Computed values

monoclinic In2Ga2P3Bi(010) slab [Cm], 6.1 Å thick | GGA-PBEsol | surface energy γ 0.6 J m⁻²
orthorhombic SnSiO4(110) slab [C222_1], 10.2 Å thick | PBE0@PBE | ionization potential (IP) 10.1 eV
orthorhombic Ge4SSe3 [Pmc2_1], atomically thin sheet, layer count 1 | LDA | cleaving energy 0.5 J m⁻²
HfSeTe [P3m1], sheet, 2 layers | LDA (remark: doubtful) | vacuum work function 5.2 eV
rock-salt BaO(001) slab, 14.0 Å thick | GGA-PBE | ionization potential (IP) 3.1 eV [experiment: BaO (Fm-3m): ionisation energy = 5 eV (photoemission threshold)]
TiZrPTe2, point defect Te(P)^{0} in a sheet, simulation box of 35 atoms | GGA-PBE | density of states within about 0.4 eV of the Fermi energy 0.380 states/eV per atom
tetragonal IrO2(001) slab [P4_2/mnm], 6.4 Å thick | GGA-PBE | mean nearest-neighbor separation 1.925 angstrom | distance between the top and bottom atomic planes of the slab 4.865 angstrom | shortest interatomic distance 1.899 angstrom
trigonal RuIr(10-10) slab [P-3m1], 9.4 Å thick | GGA-PBEsol | density of states within about 0.2 eV of the Fermi energy 1.316 states/eV per atom
face-centered cubic Au(001) slab, 8.2 Å thick | rSCAN | calculated E_g 0.0 eV [experiment: bulk Au (Fm-3m): band gap = 0 eV (a metal, no gap)]
ZnI2, point defect Br(I) in a sheet, on 1 of 24 sublattice sites | PET-OMat-S (machine-learned potential) | substitution energy -0.4 eV
trigonal SrGaSiH(11-20) slab [P3m1], 8.4 Å thick | GGA-PBEsol (remark: doubtful: it includes the strain energy of another functional's geometry) | surface energy γ 0.9 J m⁻²
rock-salt TaC [Fm-3m], point defect B(C), on 1 of 16 sublattice sites | r²SCAN | density of states within about 0.4 eV of the Fermi energy 0.305 states/eV per atom
RhNiAl2 [P4/mmm], (110) surface, 4.1 Å film | GGA-PBEsol | mean nearest-neighbor separation 2.471 angstrom | distance between the top and bottom atomic planes of the slab 2.193 angstrom | shortest interatomic distance 2.449 angstrom
rhombohedral C3Si(11-20) slab [R3m], 7.1 Å thick | GGA-PBE | vacuum work function 5.0 eV
hexagonal NiAl7(11-20) slab [P-6m2], 5.7 Å thick | GGA-PBE (remark: doubtful: it includes the strain energy of another functional's geometry) | surface energy γ 1.1 J m⁻²
monoclinic GeSi2(001) slab [C2/m], d_slab = 19.2 Å, hydrogen termination | GGA-PBE | electron affinity 3.7 eV
TiS2, atomically thin sheet | GGA-PBE | electron affinity 5.7 eV
K2NiF4-type Ba2PbO4 | GGA-PBEsol | calculated E_g (direct) 1.526 eV
ZrTi7N4 [Amm2], neutral Ti vacancy (site 3 of 4), 24-atom cell, from the pure elements | LDA (remark: doubtful: it includes the strain energy of another functional's geometry) | E_form 4.4 eV
half-Heusler LiZnSb, point defect Si(Sb), on 1 of 8 sublattice sites | HSE03 | calculated widest band gap in the vicinity of the Fermi level 0.997 eV | calculated electronic gap between occupied and empty levels 0.000 eV
rhombohedral Ca2SeTe [R-3m], point defect As(Se), on 1 of 7 sublattice sites | optB88-vdW (remark: doubtful: the moment doesn't fit the electron count, so bands are partly filled on this k-mesh) | total magnetic moment per cell 0.746 μ_B | maximum local spin moment 0.344 μ_B
tetragonal rutile SnO2(001) slab, 6.5 Å thick | HSE06@PBE | calculated E_g 2.2 eV [experiment: bulk SnO2 (P42/mnm): band gap = 3.6 eV (bulk)]
ZrS2, atomically thin sheet | PBE0@PBE | ionization potential (IP) 7.3 eV
rock-salt ZrC [Fm-3m] | r²SCAN | mean atomic volume 13 Å^3/atom [experiment: volume = 12.98 Å³/atom (298 K, diffraction)]